Calculated properties

NaCl-type strontium monosulfide
functional: OFR2
enthalpy of formation: -2.28 eV/atom
experiment: formation enthalpy = -473 kJ/mol (298 K)

LBO (LBO)
functional: BEEF-vdW, with its ensemble's spread
enthalpy of formation: -2.41 eV/atom
experiment: formation enthalpy = -1113.7 kcal/mol for Li2B6O10 (polycrystal, 298 K, solution calorimetry)

cobaltous carbonate (CoCO<sub>3</sub>) (R-3c, rhombohedral)
functional: r²SCAN
enthalpy of formation: -1.38 eV/atom
experiment: formation enthalpy = -1.478 eV/atom (298 K)

MoSi2-type OsAl<sub>2</sub>
functional: optB88-vdW
enthalpy of formation: -0.57 eV/atom

CsCdAuS<sub>2</sub> (Cmme, orthorhombic)
functional: SCAN
enthalpy of formation: -0.89 eV/atom

chalcopyrite zinc tin diphosphide
functional: r²SCAN+rVV10
enthalpy of formation: -0.27 eV/atom
experiment: formation enthalpy = -86.6 kJ/mol

VCo<sub>3</sub> (P6<sub>3</sub>/mmc, hexagonal)
functional: revPBE+D3
enthalpy of formation: -0.21 eV/atom

B33 HfPt
functional: r²SCAN
enthalpy of formation: -1.26 eV/atom
experiment: formation enthalpy = -226 kJ/mol (experimental value quoted from Gachon et al.)